Calculated properties

compound, space group, system, method, result, lab value
ZnTe, "C2/m, No. 12", -, r2SCAN+D3(BJ), lattice constant a 7.403 Å; lattice constant b 4.274 Å; lattice constant c 7.463 Å; density 5.751 g/cm³; mean distance to the nearest neighbour 2.641 Å; mean distance from Te to its 4 nearest neighbours 2.676 Å, "ZnTe (zincblende, F-43m): density = 5.6 g/cm³ (300 K)"
infinite-layer NiLaO2, -, -2.4% equibiaxial strain in (001), GGA-PBEsol, lattice constant a 3.792 Å; lattice constant c 3.407 Å; density 7.782 g/cm³; mean distance to the nearest neighbour 2.059 Å; shortest distance from Ni to its first shell of neighbours 1.896 Å; longest distance from Ni to its first shell of neighbours 1.896 Å, "unstrained NiLaO2 (infinite-layer tetragonal, P4/mmm): a = 3.958, c = 3.363 Å (300 K, powder XRD)"
BiSb3S6, Cm, -, rVV10, lattice constant a 20.12 Å; lattice constant b 3.975 Å; lattice constant c 7.056 Å; density 4.812 g/cm³; mean distance to the nearest neighbour 2.662 Å; β of the conventional cell 110.4 °, -
HgLi2SiSe4, "I-42m, No. 121", -, r²SCAN, lattice constant a 5.771 Å; lattice constant c 11.53 Å; density 4.830 g/cm³; mean distance to the nearest neighbour 2.394 Å; mean distance from Li to its 4 nearest neighbours 2.522 Å, -
anhydrite (CaSO4), -, under uniaxial strain of +0.8% in the [100] direction, r²SCAN, lattice constant a 7.062 Å; lattice constant b 6.192 Å; lattice constant c 7.010 Å; density 2.950 g/cm³; mean distance to the nearest neighbour 1.624 Å; shortest distance from S to its first shell of neighbours 1.479 Å, "CaSO4 (oC24, Cmcm): a = 6.24 Å (on the paper's own axes); unstrained CaSO4 (anhydrite, Cmcm): density = 2.95 g/cm³ (298 K)"
Ca2RhCuGa, Imm2, at 1.5 GPa, r²SCAN, lattice constant a 4.153 Å; lattice constant b 8.913 Å; lattice constant c 5.421 Å; density 5.235 g/cm³; mean distance to the nearest neighbour 2.700 Å; shortest distance from Ca to its first shell of neighbours 3.023 Å, -
Ti5Mg, "P-6m2, No. 187", at 5 GPa, r²SCAN, lattice constant a 2.909 Å; lattice constant c 14.07 Å; density 4.246 g/cm³; mean distance to the nearest neighbour 2.807 Å; shortest distance from Mg to its first shell of neighbours 2.909 Å; longest distance from Mg to its first shell of neighbours 3.037 Å, -
Bi2CaO6, "P-31m, No. 162", -, r²SCAN, lattice constant a 5.534 Å; lattice constant c 4.999 Å; density 6.939 g/cm³; mean distance to the nearest neighbour 2.145 Å; mean distance from Bi to its 6 nearest neighbours 2.112 Å, -
BiSbSe2Te, "P2_1/m, No. 11", at 1 GPa, r2SCAN+D3(BJ), lattice constant a 7.199 Å; lattice constant b 4.148 Å; lattice constant c 10.05 Å; density 7.019 g/cm³; mean distance to the nearest neighbour 2.821 Å; shortest distance from Sb to its first shell of neighbours 2.667 Å, -
ZrSc3, "I4/mmm, No. 139", -, r²SCAN, lattice constant a 4.623 Å; lattice constant c 9.026 Å; density 3.892 g/cm³; mean distance to the nearest neighbour 3.230 Å; mean distance from Zr to its 12 nearest neighbours 3.243 Å, -
Sc6TeO12, "R-3, No. 148", -, r²SCAN, lattice constant a 9.253 Å; lattice constant c 8.735 Å; density 4.533 g/cm³; mean distance to the nearest neighbour 1.996 Å, "a = 9.245, c = 8.734 Å (rhombohedral, 298 K, powder XRD)"
Bi4Sr3BaCs4, "I-42m, No. 121", +0.8% equibiaxial strain in (001), HSE, lattice constant a 8.373 Å; lattice constant c 17.96 Å; density 4.662 g/cm³; mean distance to the nearest neighbour 3.578 Å; shortest distance from Ba to its first shell of neighbours 3.501 Å; longest distance from Ba to its first shell of neighbours 3.501 Å, -
La2RbCsO4, "P-6m2, No. 187", -1.5% equibiaxial strain in (0001), r²SCAN, lattice constant a 3.695 Å; lattice constant c 13.55 Å; density 5.808 g/cm³; mean distance to the nearest neighbour 2.602 Å; shortest distance from Rb to its first shell of neighbours 2.981 Å; longest distance from Rb to its first shell of neighbours 2.981 Å, -
rock salt TaC, "Fm-3m, No. 225", under uniaxial strain of +1.5% in the [111] direction, r²SCAN, lattice constant a 4.473 Å; density 14.33 g/cm³; mean distance to the nearest neighbour 2.236 Å; shortest distance from C to its first shell of neighbours 2.236 Å; longest distance from C to its first shell of neighbours 2.236 Å; mean transverse strain -0.407 %, "unstrained TaC (B1 (NaCl type), Fm-3m): a = 4.453 Å; unstrained TaC (fcc, Fm-3m): density = 14.5 g/cm³"
spinel Ga2ZnO4, -, at 1.5 GPa, r²SCAN, lattice constant a 8.327 Å; density 6.184 g/cm³; mean distance to the nearest neighbour 1.975 Å; shortest distance from Ga to its first shell of neighbours 1.991 Å; longest distance from Ga to its first shell of neighbours 1.991 Å; change in volume -0.747 %, "Ga2ZnO4 (H1_1 (spinel type), Fd-3m) at ambient pressure: a = 8.34 Å (diffraction); Ga2ZnO4 (spinel, Fd-3m) at ambient pressure: density = 6.17 g/cm³ (single crystal)"
TaNb2Mo2Rh, I4mm, at 16 GPa, r²SCAN, lattice constant a 4.462 Å; lattice constant c 18.66 Å; density 11.83 g/cm³; mean distance to the nearest neighbour 2.697 Å; shortest distance from Nb to its first shell of neighbours 2.677 Å; longest distance from Nb to its first shell of neighbours 3.163 Å, -